DFT results

Within r2SCAN meta-GGA, Er1 Pt4 Sr1 in F$\bar{4}$3m, No. 216 is found to have a volume of 19.1 Å³/atom.

Within HSE06 hybrid DFT, O8 Sr3 Ta2 in C2/c, No. 15 is found to have a calculated least direct gap of 5.62 eV.

Ba2NiIrO6 in P-6m2 was studied in r²SCAN+U (remark: the crystal is unstable), where its energy to give off O2 equals 3.54 eV per molecule.

Within r²SCAN+U, Ca3Ti5O12 in R-3c is found to have a bulk modulus of 123 GPa.

Within r²SCAN+U, Li1 Mg12 Ni4 O18 Tc1 in P4/nmm, No. 129 is found to have a formation energy of -2.48 eV/atom.

Ba8As2Se5 in I4/mmm was studied in r²SCAN+rVV10, where its shear modulus equals 19 GPa and its Young's modulus equals 47 GPa.

Ag8 Br1 Cl48 Cs16 In7 in I4/mmm, No. 139 was studied in a learned potential, harmonic, on a structure that the potential relaxed and DFT didn't, where its lowest optical phonon at Γ (negative if imaginary) by a learned potential equals 27 cm⁻¹, its highest phonon at Γ without the LO shift by a learned potential equals 339 cm⁻¹, its lowest phonon among the waves that double the cell (negative if imaginary) by a learned potential equals 23 cm⁻¹, its most imaginary phonon (negative, or 0 if there is none) by a learned potential equals 0 cm⁻¹, its top of the phonon spectrum by a learned potential equals 339 cm⁻¹ and its mean phonon frequency by a learned potential equals 117 cm⁻¹.

Within DFT (PBEsol), Ni2 S1 Y2 in R$\bar{3}$m, No. 166 (remark: the magnetic order is undecided) is found to have a magnetic moment of 0.00 μB/atom.

Within r2SCAN meta-GGA, N18 Nb1 Ta1 V16 in P$\bar{6}$m2, No. 187 is found to have a magnetic moment of 0.00 μB/atom.

Within r2SCAN meta-GGA, Rb8Zn8Mo12O47(O2) in P1 is found to have a bulk modulus of 34 GPa.

Ac1 Nb1 O4 in P2$_1$/c, No. 14 was studied in HSE06 hybrid DFT, where its calculated band gap equals 5.73 eV.

In1 Nb2 S4 Sn1 in P$\bar{3}$m1, No. 164 was studied in r²SCAN+rVV10, where its density equals 5.58 g/cm³, its energy above competing phases equals 58 meV/atom, its cohesive energy equals 4.98 eV/atom and its states at Fermi level equals 0.34 per eV per atom.

Within r2SCAN meta-GGA, Hf31 O64 Ru1 in Cm, No. 8 is found to have a formation energy of -3.66 eV/atom.

Te5 Th4 in I4/m, No. 87 was studied in r2SCAN meta-GGA, where its volume equals 33.6 Å³/atom.

the (11$\bar{2}$1) Be1 Ir1 Zr1 surface in P$\bar{6}$2m, No. 189 was studied in r2SCAN meta-GGA, where its surface energy equals 2.27 J/m2.

Se12 Sn1 Th4 Y2 in Pm, No. 6 was studied in r²SCAN+rVV10, where its magnetic moment equals 0.00 μB/atom.

Within r2SCAN meta-GGA, Al1 Au1 O5 Y2 in P$\bar{6}$m2, No. 187 is found to have an electrons' distance to the next band at their edge of 1.34 eV, a holes' least distance to the next band, among the states near their edge of 0.61 eV, a hole mass in the lightest direction of 0.80 mₑ, a distance from the holes' edge to the other spin's of 0.00 eV and a holes' distance to the next band at their edge of 0.80 eV.

the (100) Cu2 Ga1 Pd5 surface in P4/mmm, No. 123 was studied in r2SCAN meta-GGA, where its surface energy equals 1.49 J/m2.

α-quartz-type boron phosphate was studied in r2SCAN meta-GGA, where its formation energy equals -2.45 eV/atom.

Within r²SCAN+rVV10, F2 Li2 Mg3 N5 O3 Ti5 in P4/mmm, No. 123 is found to have a density of 4.36 g/cm³, an energy above competing phases of 53 meV/atom, a cohesive energy of 5.89 eV/atom and a states at Fermi level of 0.20 per eV per atom.

Within r²SCAN+U, Mg4FeO5 in Cm is found to have a density of 4.08 g/cm³ and an energy above competing phases of 11 meV/atom.

C4 Hf4 N1 Zr1 in C2/m, No. 12 was studied in r2SCAN meta-GGA, where its volume equals 12.4 Å³/atom.

The (10-11) surface of HoGa2 in P6/mmm was studied in RPBE, where its adsorption energy of H by RPBE equals -0.24 eV.

Within r²SCAN+U, tetragonal spinel iron chromite is found to have a calculated least direct gap of 1.95 eV. In the lab, FeCr2O4 (Fddd) shows a band gap of 2.5 eV (single crystal, 10 K, optical conductivity onset from reflectivity).

C3 Sc2 Zr2 in C2/m, No. 12 was studied in r2SCAN meta-GGA, where its density equals 4.88 g/cm³, its energy above competing phases equals 24 meV/atom, its cohesive energy equals 6.84 eV/atom and its states at Fermi level equals 0.33 per eV per atom.

NbSb in P4/n was studied in r2SCAN meta-GGA, where its shear modulus equals 48 GPa and its Young's modulus equals 123 GPa.

I12 Li1 Pt1 Sc6 in R$\bar{3}$, No. 148 was studied in r²SCAN+rVV10 (remark: the magnetic order is undecided), where its largest atomic moment equals 0.08 μB and its magnetisation equals 0.02 T.

Cu2Mg13O16 in C2/m was studied in r²SCANh, where its formation energy equals -2.59 eV/atom.

Within r2SCAN meta-GGA, Bi1 Gd3 O6 in R$\bar{3}$m, No. 166 is found to have a density of 8.85 g/cm³, an energy above competing phases of 133 meV/atom and a cohesive energy of 6.13 eV/atom.

Within r²SCAN+rVV10, Ga2 Ge2 K1 N2 Th2 in P$\bar{3}$m1, No. 164 is found to have a bulk modulus of 49 GPa.

the (112) Al1 Mn1 Ta1 surface in Cmcm, No. 63 was studied in r2SCAN meta-GGA, where its surface energy equals 2.52 J/m2.

the (100) Bi2 Mg1 S4 surface in Fd$\bar{3}$m, No. 227 (another cut) was studied in r2SCAN meta-GGA, where its surface energy equals 0.53 J/m2.